{"compound": "monoclinic NiMnF6", "space_group": "C2/m, monoclinic", "method": "r²SCAN+U", "ΔEf [eV atom⁻¹]": -2.4}
{"compound": "rhombohedral TlRuO3", "space_group": "R-3, rhombohedral", "method": "DFT-HSE06", "ΔEf [eV atom⁻¹]": -0.9}
{"compound": "tetragonal ZnIn2SiP4", "space_group": "I-42m, tetragonal", "method": "r²SCAN+rVV10", "net spin moment [μ_B/atom]": 0.0}
{"compound": "LiGaS2", "space_group": "Pna21", "method": "DFT-HSE06", "calculated band gap [eV]": 4.2, "measured": "band gap 4.15 eV (orthorhombic Pna21, single crystal, optical absorption)"}
{"compound": "cubic RbK2AlF6", "space_group": "Fm-3m, cubic", "method": "DFT-r2SCAN", "cell volume per atom [Å³ per atom]": 17}
{"compound": "monoclinic NaAuO2", "space_group": "C2/m, monoclinic", "method": "r²SCANh", "ΔEf [eV atom⁻¹]": -0.9}
{"compound": "CaBe2P2", "space_group": "P-3m1", "method": "DFT-r2SCAN", "ΔEf [eV atom⁻¹]": -0.9}
{"compound": "Zr2BiAs", "space_group": "P63/mmc", "method": "DFT-r2SCAN", "ΔEf [eV atom⁻¹]": -1.0}
{"compound": "monoclinic NaCr2O5", "space_group": "C2/c, monoclinic", "method": "DFT-r2SCAN", "crystal density [g/cm^3]": 3.72, "decomposition energy (negative if stable) [meV atom⁻¹]": 64, "energy of cohesion [eV atom⁻¹]": 4.85, "Fermi-level density of states [per eV per atom]": 0.34}
{"compound": "tetragonal LaOI", "space_group": "P4/nmm, tetragonal", "method": "r²SCAN+D4", "net spin moment [μ_B/atom]": 0.0}
{"compound": "Li2BaCu2P2", "space_group": "P63/mmc", "method": "DFT-HSE06", "cell volume per atom [Å³ per atom]": 17}
{"compound": "rhombohedral Na2LiNb2O6", "space_group": "R-3, rhombohedral", "method": "DFT-r2SCAN", "ΔEf [eV atom⁻¹]": -2.5}
{"compound": "Cs2CaYI6", "space_group": "P-6m2", "method": "DFT-r2SCAN", "cell volume per atom [Å³ per atom]": 46}
{"compound": "rhombohedral NaNdSe2", "space_group": "R-3m, rhombohedral", "method": "r²SCAN+rVV10", "remark": "4f moments left out", "net spin moment [μ_B/atom]": 0.0}
{"compound": "trigonal Li2Cu5S5", "space_group": "P3m1, trigonal", "method": "DFT-r2SCAN", "cell volume per atom [Å³ per atom]": 16}
{"compound": "CaH2", "space_group": "Fm-3m", "system": "gap: HSE06, wavelength: 589, thickness: 500", "method": "r²SCAN+rVV10", "calculated EP at the smallest direct gap [eV]": 13.58}
{"compound": "monoclinic NaV3Se4", "space_group": "C2/m, monoclinic", "method": "r²SCAN+rVV10", "net spin moment [μ_B/atom]": 0.0}
{"compound": "SnGe5As4", "space_group": "C2/m", "method": "DFT-r2SCAN", "net spin moment [μ_B/atom]": 0.0}
{"compound": "orthorhombic PbCuO2", "space_group": "Pmma, orthorhombic", "method": "DFT-r2SCAN", "net spin moment [μ_B/atom]": 0.0}
{"compound": "cotunnite-type SnCl2", "space_group": "Pnma, orthorhombic", "method": "optB86b-vdW", "net spin moment [μ_B/atom]": 0.0}
{"compound": "tetragonal K2GeO2F2", "space_group": "I4/mmm, tetragonal", "method": "r²SCAN+rVV10", "ΔEf [eV atom⁻¹]": -2.4}
{"compound": "tetragonal K2CoH7", "space_group": "P42nm, tetragonal", "method": "DFT-HSE06", "calculated band gap [eV]": 4.7}
{"compound": "tetragonal Sr3NiH2O3", "space_group": "P4/mbm, tetragonal", "method": "DFT-r2SCAN", "crystal density [g/cm^3]": 5.23, "decomposition energy (negative if stable) [meV atom⁻¹]": 45, "energy of cohesion [eV atom⁻¹]": 4.55}
{"compound": "Cu3ScS3", "space_group": "P63/mmc", "method": "DFT-HSE06", "calculated band gap [eV]": 0.0, "measured": "Cu3ScS3 (trigonal, P-3): band gap 1.86 eV (thermal gap from conductivity)"}